DFT results

| crystal | space group | case | experiment | theory | remark | result |
|---|---|---|---|---|---|---|
| Mo3Nb | #65 | - | - | r²SCAN | - | bulk modulus B0 247 GPa |
| MgZnSe2 | R-3m | -1% biaxial strain in the (0001) plane | - | GGA-PBEsol | - | computed Eg (direct) 0.620 eV |
| AgNb3 | #65 | in the Mo3Ag lattice | - | GGA-PBEsol | - | bulk resistivity at room temperature 14.6 μΩ-cm |
| GaAl2N3 | #71 | - | - | WC | - | effective mass of electrons 0.38 m_0 |
| AlB2-type scandium diboride | - | - | - | GGA-PBEsol | - | electronic DOS in a window of about ±0.2 eV centered on the Fermi energy 0.307 states/eV per atom; average electron speed at the Fermi level 6.070 10⁵ m/s; unscreened plasma energy averaged over polarisation directions 5.651 eV; basal-plane Drude plasma energy ħω_p 5.798 eV; Drude plasma energy ħω_p along the c axis 5.347 eV; direction-averaged resistivity scaling figure of merit (ρ0λ) 9.711 10⁻¹⁶ Ω m² |
| delafossite silver indium oxide | #166 | (0001)-plane biaxial strain: +4.5% | - | GGA-PBE | - | strain energy per atom 30.28 meV per atom; mean biaxial stress (tension positive) 6.867 GPa |
| Zr2CN | #166 | - | - | GGA-PBEsol | - | electronic DOS in a window of about ±0.2 eV centered on the Fermi energy 0.254 states/eV per atom; average electron speed at the Fermi level 8.246 10⁵ m/s; unscreened plasma energy averaged over polarisation directions 6.474 eV; basal-plane Drude plasma energy ħω_p 6.481 eV; Drude plasma energy ħω_p along the c axis 6.461 eV; direction-averaged resistivity scaling figure of merit (ρ0λ) 10.43 10⁻¹⁶ Ω m² |
| WSiC2 | P-4m2 | - | - | revPBE | - | electronic DOS in a window of about ±0.2 eV centered on the Fermi energy 0.688 states/eV per atom; average electron speed at the Fermi level 3.957 10⁵ m/s |
| TiCd | P4/nmm | +3% biaxial strain in the (001) plane, other dimensions held | - | vdW-DF-C09 | - | electronic DOS in a window of about ±0.2 eV centered on the Fermi energy 0.709 states/eV per atom; average electron speed at the Fermi level 3.132 10⁵ m/s; mean biaxial stress (tension positive) 5.994 GPa |
| D022 titanium trialuminide | - | +2% [110] uniaxial strain | TiAl3 (I4/mmm): resistivity 20 μΩ cm (film, approximate value) | GGA-PBEsol | - | bulk resistivity at room temperature 11.2 μΩ-cm |
| α-lithium aluminate | - | +1.12% shear deformation between [0001] and [1-100] | - | GGA-PBEsol | - | bulk modulus B0 148 GPa |
| δ-TiH2 | Fm-3m | +2% biaxial strain in the (001) plane, other dimensions held | unstrained TiH2 (Fm-3m): band gap 0 eV (metallic, no gap) | GGA-PBE | - | computed energy gap 0.00 eV |
| fluorite cadmium fluoride | #225 | under biaxial strain of +1.6% in the (001) plane, other dimensions fixed | unstrained CdF2 (Fm-3m): band gap 7.8 eV (an indirect gap, at an unstated temperature) | HSE06@PBE | - | computed energy gap 4.98 eV |
| zinc-blende CdS | F-43m | +1.5% biaxial strain in the (110) plane | - | MACE-MPA-0 (machine-learned potential) | - | strain energy per atom 2.906 meV per atom; mean biaxial stress (tension positive) 1.186 GPa |
| PbHCl | P4/nmm | - | - | r²SCAN | doubtful | reciprocal of the direction-averaged inverse hole effective mass 0.423 m_0 |
| ordered Ga0.5Al0.5N | #123 | +0.75% [110] uniaxial strain | - | revPBE+D3(BJ) | - | cell volume per atom 8.8 Å3/atom |
| Ti2CSn MAX phase | - | - | - | GGA-PBE | - | formation energy -0.75 eV/atom |
| bcc tin | - | - | Sn (I41/amd): volume 27.05 Å³/atom (diffraction) | r²SCAN | - | cell volume per atom 26.9 Å3/atom |
| GaBPSb | #156 | (0001)-plane biaxial strain: +1.5% | - | GGA-PBEsol | - | cell volume per atom 19.4 Å3/atom |
| Os2RuTi3 | #164 | - | - | GGA-PBEsol | - | crystal density 12.13 g/cm^3; mean nearest-neighbour (NN) spacing 2.643 Å; unit-cell parameter a 4.320 Å; c-axis lattice parameter 5.296 Å; average distance from Os to its 8 nearest neighbors 2.647 Å; average distance from Ru to its 8 nearest neighbors 2.646 Å |
| ordered Al0.5Ga0.5P | #115 | - | - | GGA-PBEsol | - | formation energy -0.49 eV/atom |
| titanium nitride | #225 | in the HfN lattice | unstrained TiN (Fm-3m): bulk modulus 277 GPa | GGA-PBE | - | bulk modulus B0 104 GPa |
| ordered AlP0.5Sb0.5 | #115 | - | - | PET-OMAD-S (machine-learned potential) | - | bulk modulus B0 65 GPa |
| vacancy-ordered double perovskite rubidium hexachlorostannate | #225 | - | volume 28.94 Å³/atom (diffraction) | r²SCAN | - | cell volume per atom 29.1 Å3/atom |